DFT results

With r2SCANh, we obtain for Cu6Cd6Al5GeS18 [#1] a calculated Eg of 1.5 eV.
Calculations on InAlP2 [#122] (start: r²SCAN) with GW (G0W0 from r2SCAN) yield a calculated Eg of 2.5 eV. In experiments on Al0.5In0.5P (alloy, F-43m), the smallest direct gap is 2.61 eV (film, 6e+17 carriers per cm³, p-type cladding layer in laser structure, photoreflectance).
Calculations on RbY3Hf2O9 [P21] with r2SCAN+rVV10 yield a calculated Eg of 4.2 eV.
Calculations on RbTaTeO6 [P2/c] with HSE06 yield a calculated Eg of 4.1 eV.
With HSE06, we obtain for NaZn2Ta2F15 [#13] a calculated Eg of 6.7 eV.
Calculations on GdIn11Ge6Te36 [P1] with HSE06 yield a calculated Eg of 1.2 eV.
With DD-r2SCANH with spin-orbit coupling, we obtain for kesterite Ag2ZnSiS4 a calculated Eg of 3.3 eV. In the lab, Ag2ZnSiS4 (Pc) shows an optical gap of 3.28 eV (at an unstated temperature, by diffuse reflectance spectroscopy).
With DD-RSH-CAM with spin-orbit coupling, we obtain for HgGeSiO5 [#15] a calculated Eg of 4.8 eV.
With HSE06, we obtain for Lu2HfS5 [C2/m] a calculated Eg of 2.3 eV.
With HSE06, we obtain for Ga2Te3 [#86] a calculated Eg of 1.4 eV. In experiments on Ga2Te3 (sphalerite type, F-43m), the band gap is 1.1 eV.
With DD-r2SCANH with spin-orbit coupling, we obtain for Na4Mg3ZnH12 [#2] a calculated Eg of 4.4 eV.
With r2SCANh, we obtain for Ca4ZrN4 [I4/m] a calculated Eg of 0.0 eV.
With HSEsol, we obtain for Sr5O2(AsO3)(AsO4) [P21] a calculated Eg of 4.2 eV.
Calculations on Mg3Al2N4 [#194] with HSE06 yield a calculated Eg of 3.3 eV.
Calculations on Nd3TaN4 [C2/c] with r²SCAN (remark: 4f levels left out) yield a calculated Eg of 0.0 eV.
Calculations on SnAs2O7 [C2] with r²SCAN yield a calculated Eg of 3.2 eV.
With HSE06, we obtain for LaV3O9 [#20] a calculated Eg of 4.1 eV.
With HSE06 with spin-orbit coupling, we obtain for AgCuAl2Te4 [I-4] a calculated Eg of 1.9 eV.
Calculations on BaCuScS3 [#63] with HSE06 yield a calculated Eg of 1.8 eV. When it is measured, the optical gap is 2.06 eV (at an unstated temperature, by diffuse reflectance, on a powder).
With r²SCAN, we obtain for Sr2CoRuO6 [#12] a calculated Eg of 0.5 eV.
Calculations on NaSc2Ti4Nb4N11 [P-3m1] with r²SCAN yield a calculated Eg of 0.0 eV.
Calculations on LaAgTi2O6 [R32] with HSE06 yield a calculated Eg of 3.0 eV.
With HSEsol, we obtain for spinel Lu2MgS4 a calculated Eg of 2.8 eV.
With HSE06, we obtain for LiSnN [P63mc] a calculated Eg of 1.4 eV.